Simulation summary

We ran vdW-DF3-opt2 on PrFe4P12 (Im-3) and found that its isotropic shear modulus is 121 GPa, its isotropic Young's modulus is 290 GPa, its isotropic Poisson's ratio is 0.199, its elastic constant C11 is 333 GPa, its elastic constant C12 is 74.0 GPa and its elastic constant C13 is 74.0 GPa.
We ran BEEF-vdW on skutterudite CoAs3 and found that its isotropic shear modulus is 80.1 GPa, its isotropic Young's modulus is 191 GPa, its isotropic Poisson's ratio is 0.190, its elastic constant C11 is 223 GPa, its elastic constant C12 is 42.1 GPa and its elastic constant C13 is 42.1 GPa.
When cubic Lu2O3 is calculated with DFT (PBE), the isotropic shear modulus is 69.4 GPa, the isotropic Young's modulus is 180 GPa, the isotropic Poisson's ratio is 0.297, the elastic constant C11 is 228 GPa, the elastic constant C12 is 108 GPa and the elastic constant C13 is 108 GPa. Experimentally, it has a shear modulus of 69.31 GPa (Mn2O3 type, polycrystal, 293 K, 96% dense, resonance), a Young's modulus of 200 GPa (ceramic) and a Poisson's ratio of 0.287 (polycrystal, 95.7% dense, 293 K, sonic resonance).
We ran r2SCAN meta-GGA on spinel FeV2O4 and found that its isotropic shear modulus is 67.5 GPa, its isotropic Young's modulus is 182 GPa, its isotropic Poisson's ratio is 0.350, its elastic constant C11 is 286 GPa, its elastic constant C12 is 161 GPa and its elastic constant C13 is 161 GPa.
We ran r2SCAN0 on B2 YMg and found that its isotropic shear modulus is 27.9 GPa, its isotropic Young's modulus is 69.7 GPa, its isotropic Poisson's ratio is 0.248, its elastic constant C11 is 61.8 GPa, its elastic constant C12 is 38.3 GPa and its elastic constant C13 is 38.3 GPa. In experiments on it, the shear modulus is 26.8 GPa (Voigt average from measured stiffnesses), the C11 is 53.3 GPa and the C12 is 36.4 GPa.
We ran BLYP on rock-salt LaS (Fm-3m) and found that its isotropic shear modulus is 36.0 GPa, its isotropic Young's modulus is 92.3 GPa, its isotropic Poisson's ratio is 0.283, its elastic constant C11 is 162 GPa, its elastic constant C12 is 25.3 GPa and its elastic constant C13 is 25.3 GPa.
When cubic perovskite TlMnCl3 (Pm-3m) is calculated with rVV10, the isotropic shear modulus is 18.1 GPa, the isotropic Young's modulus is 47.3 GPa, the isotropic Poisson's ratio is 0.305, the elastic constant C11 is 66.8 GPa, the elastic constant C12 is 27.4 GPa and the elastic constant C13 is 27.4 GPa.
When titanite-type CaSi2O5 (C2/c) is calculated with revTPSS, the isotropic shear modulus is 65.8 GPa, the isotropic Young's modulus is 175 GPa, the isotropic Poisson's ratio is 0.328, the elastic constant C11 is 260 GPa, the elastic constant C12 is 85.2 GPa and the elastic constant C13 is 89.4 GPa.
When cubic elpasolite Cs2KMnF6 is calculated with r2SCAN+U, the isotropic shear modulus is 18.6 GPa, the isotropic Young's modulus is 48.1 GPa and the isotropic Poisson's ratio is 0.295.
When tetragonal Fe2As (P4/nmm) is calculated with rVV10, the isotropic shear modulus is 35.2 GPa, the isotropic Young's modulus is 97.1 GPa, the isotropic Poisson's ratio is 0.379, the elastic constant C11 is 172 GPa, the elastic constant C12 is 82.9 GPa and the elastic constant C13 is 117 GPa.
When strontianite (SrCO3) is calculated with r2SCANh, the isotropic shear modulus is 33.6 GPa, the isotropic Young's modulus is 86.3 GPa, the isotropic Poisson's ratio is 0.282, the elastic constant C11 is 78.2 GPa, the elastic constant C12 is 35.0 GPa and the elastic constant C13 is 45.8 GPa. Measurements on it find a shear modulus of 31 GPa (Brillouin scattering).
We ran vdW-DF-cx on Nb4AlC3 MAX phase and found that its isotropic shear modulus is 153 GPa, its isotropic Young's modulus is 375 GPa, its isotropic Poisson's ratio is 0.224, its elastic constant C11 is 441 GPa, its elastic constant C12 is 130 GPa and its elastic constant C13 is 137 GPa. Experiment gives it a shear modulus of 127 GPa, a Young's modulus of 306 GPa and a Poisson's ratio of 0.2 (413 MAX phase).